Computed values

When PdZnK2F6 [Fm-3m] is calculated with DFT-HSE06, the calculated direct gap E_g^dir is 3.48 eV.
When Pd2SBr2 [I4_1/amd] is calculated with DFT-HSE06, the calculated direct gap E_g^dir is 2.31 eV.
When Li4BO2I3 [P2_1] is calculated with DFT-PBE, the calculated direct gap E_g^dir is 3.34 eV.
We ran vdW-DF-cx on lutetium oxyfluoride [P4/nmm] and found that its calculated direct gap E_g^dir is 2.97 eV.
We ran DFT-HSE06 on Cu3BrCl2 [Cmc2_1] and found that its calculated direct gap E_g^dir is 2.42 eV.
When La3BaCsSb2TeSeS [R3m] is calculated with DFT-HSE06, the calculated direct gap E_g^dir is 1.35 eV and the mass per unit volume is 5.27 g/cc.
When MnPbF6 [R-3] is calculated with DFT-HSE06, the calculated direct gap E_g^dir is 4.32 eV and the mass per unit volume is 4.58 g/cc.
We ran DFT-HSE06 on La3Te2I5 [P2_1/m] and found that its calculated direct gap E_g^dir is 1.91 eV.
When YCa2H7 [P3m1] is calculated with DFT-r2SCAN, the calculated direct gap E_g^dir is 1.56 eV.
Experiment gives KNbO3 (Amm2) a density of 4.62 g/cm³ (distorted perovskite). We ran r2SCANh on KNbO3 [Amm2] and found that its calculated direct gap E_g^dir is 4.25 eV, its mass per unit volume is 4.63 g/cc and its formation energy ΔE_cp relative to the most competing phases is -94 meV per atom.
We ran DFT-PBEsol on Ra2BaPoO6 [Fm-3m] and found that its calculated direct gap E_g^dir is 2.14 eV.
Measurements on Bi0.5Na0.5TiO3 (rhombohedral perovskite, R3c) find a band gap of 3.3 eV. When sodium bismuth titanate [R-3] is calculated with DFT-HSE06, the calculated direct gap E_g^dir is 4.54 eV.